Calculated properties

* MnPtPdNi5 (P4/mmm): TM atomic volume 12 Å3/atom
* Sc6Zn5In (Cmmm): r2SCAN meta-GGA atomic volume 19 Å3/atom
* In4AlP4As (R3m), biaxial ε_∥ = +2%, (11-20) plane: GFN1-xTB (tight binding) atomic volume 26 Å3/atom
* In7Pb5 (Pmm2), biaxial ε_∥ = +1.5%, (001) plane: PET-MAD-S 1.6 (machine-learned potential) (remark: doubtful: it relaxed to a cell whose proportions differ from the given one's by over 8%) atomic volume 29 Å3/atom
* Cd6HgSe7 (R3m): r2SCAN meta-GGA atomic volume 29 Å3/atom
* La2Y2O4I3Br (I4mm): MACE-MPA-0+D3(BJ) (machine-learned potential) atomic volume 24 Å3/atom
* Ru3Ni2Al5 (P2/m), biaxial ε_∥ = +1.5%, (001) plane: r2SCAN meta-GGA atomic volume 13 Å3/atom
* ScNb3C2P2 (P3m1): HISS atomic volume 14 Å3/atom
* Ca8Rh (Fm-3m): DFT (PBEsol) atomic volume 37 Å3/atom
* TaMo8 (I4/mmm), biaxial ε_∥ = +1%, (100) plane: EAM (force field) atomic volume 16 Å3/atom
* elpasolite Cs2AgBiBr6, biaxial ε_∥ = -1.2%, (001) plane: PET-OMat-S (machine-learned potential) atomic volume 37 Å3/atom
* Cr4Zn2CAs (P-3m1): r2SCAN meta-GGA (remark: doubtful) atomic volume 14 Å3/atom
* Cd2InSn (P2_1/m): DFT-LDA atomic volume 23 Å3/atom
* Al4BP5 (R3m): HSE12 atomic volume 19 Å3/atom
* ordered NaBr0.5I0.5 (R-3m): SevenNet-l3i5 (machine-learned potential) atomic volume 31 Å3/atom
* K3Na2AuO2Te (P-4m2), biaxial ε_∥ = +1%, (001) plane: HSE06 hybrid DFT atomic volume 27 Å3/atom
* O1-NiO2 (P-3m1), -0.8% uniaxial strain along [1-100]: HSE06+D3 atomic volume 10 Å3/atom
* chalcopyrite CdGeAs2 (I-42d), under 0.5 GPa: LAK atomic volume 27 Å3/atom
* KCO2H (Cmcm): r2SCAN meta-GGA atomic volume 14 Å3/atom
* MnZrO3 (R3c), biaxial ε_∥ = +1.5%, (0001) plane: PET-OMat-S (machine-learned potential) atomic volume 13 Å3/atom
* V5Pd (C2/m), -2.25% biaxial strain in the (001) plane: PET-OMAD-S (machine-learned potential) atomic volume 13 Å3/atom
* LiTaO3 (R-3c): r2SCAN meta-GGA atomic volume 11 Å3/atom; vs measured: LiTaO3 (R3c): volume 10.57 Å³/atom (293 K, diffraction)
* Si5C (P2/m), biaxial ε_∥ = -1.5%, (001) plane: r2SCAN meta-GGA atomic volume 16 Å3/atom
* Nb2Mo2CN3 (P3m1), -1.2% [0001] uniaxial strain: DFT (PBEsol) atomic volume 10 Å3/atom
* CsNa2AgO2 (I4/mmm): DFT-LDA atomic volume 18 Å3/atom
* AgNi2Sn4 (R-3m): DFT (PBEsol) atomic volume 19 Å3/atom
* Mg2ScAs2 (P-3m1): r²SCAN+D3(BJ)-ATM atomic volume 20 Å3/atom
* Ba2LaSbO6 (R-3), biaxial ε_∥ = -1.5%, (0001) plane: rSCAN atomic volume 16 Å3/atom
* TaRh (Pmma): r2SCAN meta-GGA atomic volume 16 Å3/atom
* C2H6O6 (P2_1/c), under 1.5 GPa: r²SCAN+D3(BJ) atomic volume 8 Å3/atom; vs measured: C2H6O6 (P21/c) at ambient pressure: volume 8.75 Å³/atom (100 K, diffraction)
* ZrTaV4 (Cm): r2SCAN meta-GGA atomic volume 16 Å3/atom
* ZnPbTi4N2 (P-6m2): r²SCAN+SOC atomic volume 14 Å3/atom